Calculated properties

formula  space group  case  method  remark  result  observed
Mg4Pt2PdAu  R-3m  -  GGA-PBEsol  without LO-TO splitting  top optical phonon 301 cm⁻¹  -
Pt₂Ni₃Al₅  C2/m  (001) in-plane biaxial strain of +1.5%  r²SCAN  -  density of states within about 0.2 eV of the Fermi level 0.372 states/eV per atom; energy relative to the unstrained cell 5.742 meV/atom; mean in-plane stress, positive in tension 4.752 GPa  -
SnGe4S2Te3  I4mm  -  r²SCAN  -  lattice constant a 4.170 Å; lattice constant c 30.14 Å; density 5.426 g/cm³; mean distance to the nearest neighbour 2.653 Å  -
Mg₂HgSSe₂  Cmc2₁  -  SCAN0  -  computed band gap 3.43 eV  -
guanajuatite (bismuth(III) selenide)  -  +1.5% uniaxial strain parallel to [010]  GGA-PBEsol  -  computed band gap 0.84 eV  unstrained Bi2Se3 (tetradymite type, R-3m): band gap = 0.28 eV
Ba₆ZnAu  I4/mmm  -  WC  -  density of states within about 0.2 eV of the Fermi level 1.036 states/eV per atom  -
BaMn2Al2  I4/mmm  -  MACE-MPA-0 (machine-learned potential)  doubtful: it relaxed to a cell whose proportions differ from the given one's by over 8%  volume 22.4 Å³ per atom  -
Zr₃AlN  Cmcm  (010) in-plane biaxial strain of +0.8%  HSE  -  computed band gap 0.00 eV  -
Fe₈Al  I4/mmm  -  r²SCAN-L  -  net moment 1.88 μB per atom  -
Ti3V3Ir2  R32  -  r²SCAN  -  volume 14.4 Å³ per atom  -
TiPdGe  P6̄m2  -  OFR2  -  volume 15.1 Å³ per atom  TiPdGe (P-62m): volume = 15.52 Å³/atom (293 K, diffraction)
MnCoFe2  P4/mmm  +1.5% uniaxial strain along [001]  MACE-MPA-0 (machine-learned potential)  -  volume 11.5 Å³ per atom  -
BaTiS3  Pm-3m  -  HSE  doubtful  computed smallest direct gap 0.725 eV  BaTiS3 (hexagonal, P63cm): band gap = 0.3 eV (approximate value)
BaRu₂Ga₅  Immm  (001) in-plane biaxial strain of +0.5%  GGA-PBEsol  -  volume 19.3 Å³ per atom  -
ZnSiO3  Pnma  on the lattice of ZnGeO3  r²SCAN  -  mean electron mass 0.27 electron masses  -
Ga₂S₂Te  I4₁md  (110) in-plane biaxial strain of -2%  GGA-PBEsol  -  volume 24.5 Å³ per atom  -
BaSrSbCl  R3m  -  GGA-PBEsol  -  energy of formation -1.60 eV per atom  -
Sc2Te3  Fddd  +3.6% shear strain between [100] and [001]  GAM  -  energy relative to the unstrained cell 2.389 meV/atom; shear stress 0.663 GPa  -
MgHg2Te3  Cc  -  GGA-PBEsol  -  lowest optical phonon at the zone centre (negative if imaginary) 19.80 cm⁻¹  -
Ca₂CdPBi  Cmc2₁  -  evGW@r²SCAN  -  computed smallest direct gap 1.275 eV  -
Pb₂ZnWO₆ (lead zinc tungstate)  I4/m  under 3 GPa pressure  HSE  -  volume 12.6 Å³ per atom  -
Co₅Cu₃  R3̄m  -  SevenNet-0 (machine-learned potential)  -  shear modulus (Hill average) 50.78 GPa; Young's modulus (Hill average) 137.5 GPa; elastic constant C11 236.2 GPa; elastic constant C12 122.3 GPa; elastic constant C13 110.4 GPa; elastic constant C33 257.3 GPa  -
NbW  P4/mmm  -  RPA@r²SCAN  -  energy relative to the Fd-3m order 18.82 meV/atom  -
beta-Si3N4  P63/m  -2.4% uniaxial strain along [0001]  GGA-PBEsol  -  static permittivity 8.2  unstrained Si3N4 (P63/m): static permittivity = 7.9 (ceramic, hot-pressed, at 10 GHz)
AlSc₂CSn  P4/mmm  -  PET-OMAD-S (machine-learned potential)  without LO-TO splitting  top optical phonon 749 cm⁻¹  -
Ti₂VSSe₅  P3m1  applied [112̄0]–[11̄00] shear of +3%  HSE06+D3(BJ)  -  net moment 0.13 μB per atom  -
Co3Ni  R-3m  +3% biaxial strain in the (0001) plane  PBEsol+DMFT  -  computed band gap 0.00 eV  -
Y₂Fe₂In  Cmmm  (010) in-plane biaxial strain of +1.6%  LDA  -  density of states within about 0.2 eV of the Fermi level 0.961 states/eV per atom  -
ordered In₀.₈Al₀.₂Sb₀.₈As₀.₂  R3m  -  r²SCAN  -  density 5.325 g/cm³; mean distance to the nearest neighbour 2.730 Å; lattice constant a 4.522 Å; lattice constant c 55.38 Å; mean distance from the Sb site to its 4 nearest neighbours 2.786 Å  -
TiPtAg₂  P2₁/m  -  PET-OMat-S (machine-learned potential)  -  shear modulus (Hill average) 47.28 GPa; Young's modulus (Hill average) 125.7 GPa; Poisson's ratio (Hill average) 0.329; longitudinal speed of sound in a polycrystal 4.038 km/s; transverse speed of sound in a polycrystal 2.037 km/s; elastic Debye temperature 266.0 K  -
C₁₄H₄Se₁₂  P1̄  -  DD-r²SCANH  -  computed smallest direct gap 2.339 eV  -
Cu₂CdSnSeS₃  P1  in the Cu₂CdGeSeS₃ lattice  r²SCAN  -  hole mass (harmonic mean over directions) 0.213 m_e  -